AsCa3Cl3 [Pm-3m], O incorporated on the Cl sublattice, substituted fraction x = 1/12 / r2SCAN / length of lattice vector a 5.712 Å / ⟨d⟩ from the doped site to its 4 NNs 2.359 Å / lattice volume change on a per-atom basis -2.060 %
Ge2STe [Cm], (010) surface, 6.0 Å film / HSE06@PBE / theoretical direct band gap 1.492 eV
α-aluminum / PET-MAD-S 1.6 (machine-learned potential) / volume per atom 15.9 A^3/atom; vs experiment: volume = 16.41 Å³/atom (diffraction)
Co-Pt compound CoPt, (11-20) surface slab, thickness ≈ 8 Å, indexed as {110} in the underlying cubic cell, Ni substituted for the outermost Co / optB88-vdW / total magnetic moment per atom 0.93 μ_B/atom
titanium vanadium cobalt silicide (TiVCo2Si2) [P21/m], (010)-oriented surface, 3.6 Å thick film / MACE-MPA-0 (machine-learned potential) / surface formation energy 2.32 J/m2
gallium aluminum phosphide (Ga2AlP3) [Imm2], (010)-oriented surface, 17.5 Å thick film / PBE / theoretical direct band gap 1.755 eV
SrSnSe2 [R-3m], (11-20) surface, 6.6 Å film / PBE / electron affinity χ 3.50 eV
GeHfO4 [P63mc] / LAK / theoretical largest spacing between adjacent energy levels near the Fermi level 4.813 eV / theoretical HOMO-LUMO gap 4.813 eV
GeSb2Se4 [R3m], sheet, 1 layer / LDA (remark: doubtful) / ionization potential (IP) 4.90 eV
TaGe2 [Fddd] / PBEsol / length of lattice vector a 4.970 Å / b lattice parameter 8.680 Å / unit-cell parameter c 8.868 Å / density ρ 11.33 g/cm³ / average nearest-neighbor distance 2.626 Å / min. internuclear distance 2.609 Å; vs experiment: TaGe2 (CrSi2 type, P6222): density = 11.392 g/cm³ (X-ray density)
ilmenite-type sodium niobate (10-11) [R-3], 17.9 Å thick film / HSE03 / electron affinity χ 2.38 eV
Co2AgCu4 [C2/m], (100) surface, 15.8 Å film / vdW-DF-C09 (remark: doubtful: it includes the strain energy of another functional's geometry) / surface formation energy 2.52 J/m2